Benchmark for Rb3Au3Cl8 (C2/c)

### Volume
| source | value | notes |
|---|---|---|
| r²SCAN+rVV10 | 27.51 Å³/atom | calculated |
| lab | 29.27 Å³/atom | diffraction |